VCo$_2$Sn in No. 225 / WC / largest spin moment on one atom: 1.038 μB
PtNiSi$_2$ in No. 31, (100) surface, d$_{slab}$ = 10.6 Å / DFT (PBE) / mean distance to the nearest neighbour: 2.328 Å / distance between the film's outermost nuclei: 8.801 Å / shortest distance between two atoms: 2.233 Å
K$_3$SbS$_4$ (potassium thioantimonate) in No. 217, (001) surface, d$_{slab}$ = 11.5 Å / PW91 (remark: doubtful: it includes the strain energy of another functional's geometry) / surface energy: 0.3 J/m²
Mg$_5$HgSTeSe$_4$ in No. 8 / DFT (PBEsol) / mean electron mass: 0.16 electron masses
ordered In$_{0.5}$Ga$_{0.5}$P in No. 6, Ga$_{In}^{0}$ (site 1 of 3), periodic cell with 24 atoms / DFT (PBEsol) / theoretical widest gap near the Fermi level: 0.745 eV / theoretical gap between filled and empty levels: 0.745 eV [experiment: undoped In0.5Ga0.5P (phase not stated): band gap = 1.8 eV]
ordered MgSe$_{0.75}$Te$_{0.25}$ in No. 156, V$_{Se}^{0}$ (site 2 of 3), 32-atom supercell, elemental reference states / DFT (PBEsol) / defect formation energy: 3.9 eV
SnS$_2$ (tin disulfide) in No. 122, (110) surface, d$_{slab}$ = 9.5 Å / r2SCAN+D3(BJ) / ionization potential: 6.5 eV [experiment: SnS2 (P-3m1): ionisation energy = 6.54 eV]
ordered Hf$_{0.5}$Ti$_{0.5}$Si in No. 11, (010) surface, d$_{slab}$ = 5.5 Å / DFT (r2SCAN) / density of states within about 0.2 eV of the Fermi level: 0.411 states/eV per atom
orthorhombic dicalcium germanide, (010) surface, d$_{slab}$ = 9.6 Å / hybrid DFT (HSE06) / theoretical band gap: 0.4 eV
Li$_4$B$_2$O$_5$ in No. 15 / DFT (PBE) / density: 2.138 g/cm³ / mean distance to the nearest neighbour: 1.586 Å / lattice constant a: 9.470 Å / lattice constant b: 7.054 Å / lattice constant c: 6.330 Å / β of the conventional cell: 108.1 °
ordered Hf$_{0.5}$Ti$_{0.5}$O$_2$ in No. 113 / HSEsol / theoretical band gap: 3.9 eV [experiment: Hf0.5Ti0.5O2 (orthorhombic, Pbcn): optical gap = 3.42 eV (film, as deposited, indirect allowed transition, XPS Hf:Ti 0.48:0.52, optical absorption)]
FeNiF$_4$ in No. 65, (010) surface, d$_{slab}$ = 13.4 Å / DFT (PBEsol) / work function: 5.4 eV
Al$_4$BP$_5$ in No. 8 / DFT (r2SCAN) / hole mass (harmonic mean over directions): 0.351 m_e
HfZrC2 in P-6m2, (11-20) surface, 5.0 Å film / MACE-MPA-0 (machine-learned potential) / surface energy: 3.0 J/m²
GaS (gallium(II) sulfide), sheet / HSE06@PBE / electron affinity: 3.5 eV
MnCoP in No. 62 / DFT (PBEsol) / net moment: 1.0 μB per atom [experiment: saturation moment per atom = 1 μB (approximate)]
PdTe$_2$ (palladium ditelluride) in No. 205 / DFT (PBE) / theoretical gap between filled and empty levels: 0.000 eV
CsRbAgInBr$_6$ in No. 216 / DFT (PBEsol) / energy of formation: -1.3 eV per atom
ordered Ge$_{0.75}$Sn$_{0.25}$ in No. 156, (11-20) surface, film thickness: 6.2 Å, termination: H / DFT (PBEsol) / ionization potential: 4.9 eV
CuZn in No. 166, In$_{Zn}$, site fraction 1/16 / DFT (PBEsol) / density of states within about 0.4 eV of the Fermi level: 0.265 states/eV per atom
HfZrNbN$_3$ in No. 107, (110) surface, d$_{slab}$ = 8.9 Å / DFT (PBEsol) / density of states within about 0.2 eV of the Fermi level: 0.354 states/eV per atom
HfZr3N4 in Pm-3m, C substituting for N (next to 6 Zr), 1 in 32 / DFT (PBEsol) / density of states within about 0.4 eV of the Fermi level: 0.338 states/eV per atom
zinc-blende gallium antimonide in No. 216, (110) surface, d$_{slab}$ = 6.6 Å / DFT (r2SCAN) / ionization potential: 4.8 eV [experiment: ionisation energy = 4.91 eV ((110) face)]
AlIn$_5$As$_6$ in No. 8, (010) surface, d$_{slab}$ = 6.4 Å / DFT (PBEsol) / theoretical smallest direct gap: 0.729 eV